PBEsol+D3 predicts that Al1 Ga3 Sb4 (space group P4̄m2) has an average volume per atom of 29 Å³ per atom.
PBEsol predicts that Al1 In1 O6 Zn3 (space group R3m) (at 5 GPa) has a lattice constant a of 3.261 angstrom, a lattice parameter c of 41.30 angstrom, a ρ_calc of 5.684 g/cm^3, a mean nearest-neighbour distance of 1.955 angstrom, a shortest O–neighbor distance in the first coordination shell of 1.906 angstrom and a largest O–ligand distance in the first coordination shell of 2.139 angstrom.
rev-vdW-DF2 predicts that C5 Ge3 Sn4 Ta4 (space group P3m1) has an average volume per atom of 18 Å³ per atom.
r2SCAN predicts that Y2Zr2O7 (space group Fd-3m) (-1.6% biaxial strain in the (001) plane) has a calculated band-gap energy of 3.3 eV.
PET-MAD-S 1.6 (machine-learned potential) predicts that HfVRe (space group Imma) (+1.5% shear strain between [001] and [100]) has a strain energy of 0.686 meV per atom and a τ_shear of 0.923 GPa.
PET-OMAD-S (machine-learned potential) predicts that Ga4AlSb5 (space group Imm2) has an average volume per atom of 29 Å³ per atom.
SCAN predicts that AgLiO (space group P63/mmc) has a ΔEf of -0.9 eV per atom.
AM05 gives I3 Li2 (space group R3̄c) a calculated band-gap energy of 0.0 eV.
PBE gives Ba2 O6 Sn1 Ti1 (space group Fm3̄m) ((001) in-plane biaxial strain of +2%) (remark: without LO-TO splitting) a top zone-centre optical mode of 694 cm^-1.
PBE gives Al1 Ga1 In2 N4 (space group I4̄) (remark: doubtful: it includes the strain energy of another functional's geometry) a ΔEf of -0.5 eV per atom.
PBEsol predicts that CoAg2Cu (space group Pmm2) has a largest Co–ligand distance in the first coordination shell of 2.789 angstrom.
PBE predicts that cubic lead zirconium oxide has a ΔEf of -2.5 eV per atom.
PBEsol gives Sr2CaMoO6 (space group Fm-3m) a calculated band-gap energy of 2.0 eV. Measurements on Sr2CaMoO6 (P21/c) find a band gap of 2.7 eV (powder, diffuse reflectance).
PBE gives sulvanite-type copper niobium selenide a lattice constant a of 5.728 angstrom, a ρ_calc of 5.296 g/cm^3 and a mean nearest-neighbour distance of 2.465 angstrom. In experiments on it, a = 5.655 Å (powder XRD).
LDA gives C9 Ge5 Si1 Sn3 (space group P31m) ((0001) in-plane biaxial strain of -2%) a calculated Eg (direct) of 1.918 eV.
PET-MAD-S 1.6 (machine-learned potential) gives Sn2GeSi (space group C222) a lowest q = 0 optical phonon frequency ν_opt (minus sign if imaginary) of 41.23 cm^-1.
r²SCAN+rVV10 predicts that CdHfSb2 (space group R3m) (at 1 GPa) has a calculated band-gap energy of 0.5 eV.
r2SCAN gives Pt1 S4 V1 (space group P2/m) a net magnetic moment μ of 0.2 μ_B/atom.
PBEsol predicts that HgZnSn2O6 (space group R3) (+1.2% biaxial strain in the (0001) plane) (remark: doubtful) has a directionally averaged hole effective mass (harmonic mean) of 3.552 m_e.
rVV10 predicts that S5 Se3 Sn1 Ta1 Zr2 (space group P3m1) has an electronic DOS in a window of about ±0.4 eV centered on the Fermi energy of 0.444 states/eV per atom.
SevenNet-l3i5 (machine-learned potential) gives Al1 Ga1 O3 (space group R32) (remark: without LO-TO splitting) a top zone-centre optical mode of 685 cm^-1.
PBEsol predicts that C1 Mo1 Si1 (space group I4mm) has a lowest q = 0 optical phonon frequency ν_opt (minus sign if imaginary) of 122.2 cm^-1.
MACE-MPA-0 (machine-learned potential) gives In1 O7 Sc1 Si1 Ti1 (space group P1) a bulk modulus B0 of 131 GPa.
MACE-MPA-0 (machine-learned potential) gives C3 Nb1 W2 (space group P3̄m1) a ΔEf of 0.0 eV per atom.
MACE-MPA-0 (machine-learned potential) predicts that Fe1 Mn1 Pd1 (space group I4mm) (remark: doubtful: it relaxed to a cell whose proportions differ from the given one's by over 8%) has an average volume per atom of 14 Å³ per atom.
PBEsol gives Cd1 Se6 Si2 Zn1 (space group R3) a ΔEf of -0.4 eV per atom.
GW (G₀W₀@PBE) gives In2ScAlO6 (space group P-6m2) a calculated Eg (direct) of 3.997 eV.
MACE-MPA-0 (machine-learned potential) gives Mn2 Pt1 Ru1 (space group F4̄3m) (remark: not the ground state) a ΔEf of 0.1 eV per atom.
PBE predicts that Ge1 Ni4 Si3 (space group Pm) ((001) in-plane biaxial strain of -2.25%, no out-of-plane cell relaxation) has a mean nearest-neighbour distance of 2.275 angstrom, a shortest Si–neighbor distance in the first coordination shell of 2.254 angstrom and a largest Si–ligand distance in the first coordination shell of 2.676 angstrom.
PET-OMat-S (machine-learned potential) predicts that Ti3SiC4 (space group P-43m) (remark: without LO-TO splitting) has a top zone-centre optical mode of 682 cm^-1.
r2SCAN gives Ag2 Co3 Cu1 (space group P3m1) a net magnetic moment μ of 0.9 μ_B/atom.
PBEsol gives face-centered cubic elemental silver a bulk modulus B0 of 119 GPa. In experiments on it, the bulk modulus is 101 GPa.